intermetallic VAg₃ (space group Pm3̄m, no. 221) / DFT (r2SCAN) (remark: without LO-TO splitting) / maximum zone-center phonon frequency (no LO-TO splitting): 187 cm^-1
rubidium orthovanadate (space group P4̄3m, no. 215) / LDA+U (remark: without LO-TO splitting) / maximum zone-center phonon frequency (no LO-TO splitting): 824 cm^-1
Ag₂GeSTe₂ (space group Cmc2₁, no. 36), at 3 GPa / rev-vdW-DF2 (remark: without LO-TO splitting) / maximum zone-center phonon frequency (no LO-TO splitting): 323 cm^-1
FNa₃Te (space group Pm3̄m, no. 221), under uniaxial strain of +3.6% in the [111] direction, other dimensions fixed / r2SCAN+D4 (remark: without LO-TO splitting) / maximum zone-center phonon frequency (no LO-TO splitting): 225 cm^-1
MgBeSi2As4 (space group I-4) / PET-OMAD-S (machine-learned potential) (remark: without LO-TO splitting) / maximum zone-center phonon frequency (no LO-TO splitting): 489 cm^-1
WNi2 (space group P6/mmm) / DFT (LDA) (remark: without LO-TO splitting) / maximum zone-center phonon frequency (no LO-TO splitting): 337 cm^-1
Ca₂NbN₃ (calcium niobium nitride) (space group C2/c, no. 15) / hybrid DFT (HSE06) (remark: without LO-TO splitting) / maximum zone-center phonon frequency (no LO-TO splitting): 779 cm^-1
In2Ga2BAs5 (space group I-4m2), +1.5% uniaxial strain along [110] / DFT (PBEsol) (remark: without LO-TO splitting) / maximum zone-center phonon frequency (no LO-TO splitting): 510 cm^-1
MgHf2C (space group P63/mmc) / DFT (PBEsol) (remark: without LO-TO splitting) / maximum zone-center phonon frequency (no LO-TO splitting): 609 cm^-1
CaCu₂GeS₄ (space group I4̄2m, no. 121) / DFT (PBEsol) (remark: without LO-TO splitting) / maximum zone-center phonon frequency (no LO-TO splitting): 387 cm^-1
Cd8S6SeTe (space group R3m), -2% uniaxial strain along [0001] / DFT (PBEsol) (remark: without LO-TO splitting) / maximum zone-center phonon frequency (no LO-TO splitting): 294 cm^-1
HfMoN (hafnium molybdenum nitride) (space group P4/nmm, no. 129) / SG4 (remark: without LO-TO splitting) / maximum zone-center phonon frequency (no LO-TO splitting): 598 cm^-1
MoSnO₄ (molybdenum tin oxide) (space group P2₁3, no. 198), under biaxial strain of +3% in the (001) plane / DFT (r2SCAN) (remark: without LO-TO splitting) / maximum zone-center phonon frequency (no LO-TO splitting): 935 cm^-1 [experiment: MoSnO4 (P213): highest zone-centre phonon = 911 cm⁻¹ (nanostructure, Raman)]
Be4SeTe3 (space group P-4m2), at 6 GPa / DFT (r2SCAN) (remark: without LO-TO splitting) / maximum zone-center phonon frequency (no LO-TO splitting): 598 cm^-1
AuAlS2 (space group I-42d) / DFT (r2SCAN) (remark: without LO-TO splitting) / maximum zone-center phonon frequency (no LO-TO splitting): 445 cm^-1
intermetallic MgPd₂Al (space group Fm3̄m, no. 225) / DFT (r2SCAN) (remark: without LO-TO splitting) / maximum zone-center phonon frequency (no LO-TO splitting): 306 cm^-1
HIOSr (space group P6₃mc, no. 186), at 6 GPa / DFT (PBEsol) (remark: without LO-TO splitting) / maximum zone-center phonon frequency (no LO-TO splitting): 3554 cm^-1
BaMgPd2Zn2 (space group P-3m1), +0.5% biaxial strain in the (11-20) plane / PET-OMat-S (machine-learned potential) (remark: without LO-TO splitting) / maximum zone-center phonon frequency (no LO-TO splitting): 225 cm^-1
intermetallic TiNiCo₅ (space group P4/mmm, no. 123) / PET-OMat-S (machine-learned potential) (remark: without LO-TO splitting) / maximum zone-center phonon frequency (no LO-TO splitting): 272 cm^-1
Al₃NP₂ (space group P4̄m2, no. 115) / DFT (PBEsol) (remark: without LO-TO splitting) / maximum zone-center phonon frequency (no LO-TO splitting): 571 cm^-1
Rb₂LuBiS₄ (rubidium lutetium bismuth sulfide) (space group P2/m, no. 10), at 4 GPa / hybrid DFT (HSE06) (remark: without LO-TO splitting) / maximum zone-center phonon frequency (no LO-TO splitting): 287 cm^-1
BaSrAsI (space group R3m) / optB88-vdW (remark: without LO-TO splitting) / maximum zone-center phonon frequency (no LO-TO splitting): 148 cm^-1
γ''-NbNi3 (space group I4/mmm), +0.5% uniaxial strain along [110] / DFT (PBEsol) (remark: without LO-TO splitting) / maximum zone-center phonon frequency (no LO-TO splitting): 247 cm^-1
intermetallic Co₃Ni (space group Pm3̄m, no. 221), at 1.5 GPa / MEAM (force field) (remark: without LO-TO splitting) / maximum zone-center phonon frequency (no LO-TO splitting): 285 cm^-1
CF₂Sc₂ MXene, at the lattice parameters of In₂CF₂ / DFT (PBEsol) (remark: without LO-TO splitting) / maximum zone-center phonon frequency (no LO-TO splitting): 529 cm^-1
intermetallic Pt₃Ag₂Cu (space group P3̄m1, no. 164), under uniaxial strain of +1% in the [112̄0] direction / EAM (force field) (remark: without LO-TO splitting) / maximum zone-center phonon frequency (no LO-TO splitting): 234 cm^-1
ordered Mg₀.₂Cd₀.₈Te (space group I4̄m2, no. 119) / DFT (PBEsol) (remark: without LO-TO splitting) / maximum zone-center phonon frequency (no LO-TO splitting): 266 cm^-1
B₃InP₄ (space group R3m, no. 160), at 10 GPa / DFT (r2SCAN) (remark: without LO-TO splitting) / maximum zone-center phonon frequency (no LO-TO splitting): 863 cm^-1
Zn2CdHgS3Se (space group Pm) / Stillinger-Weber (force field) (remark: without LO-TO splitting) / maximum zone-center phonon frequency (no LO-TO splitting): 436 cm^-1
TlNaCdSnS4 (space group I-4) / revPBE0+SOC (remark: without LO-TO splitting) / maximum zone-center phonon frequency (no LO-TO splitting): 350 cm^-1
intermetallic MgAu₂ZnGa (space group P3m1, no. 156) / PET-MAD-S 1.6 (machine-learned potential) (remark: without LO-TO splitting) / maximum zone-center phonon frequency (no LO-TO splitting): 274 cm^-1
C₂F₆S (space group P2₁/m, no. 11), at 4 GPa / r2SCAN+D3(BJ) (remark: without LO-TO splitting) / maximum zone-center phonon frequency (no LO-TO splitting): 1864 cm^-1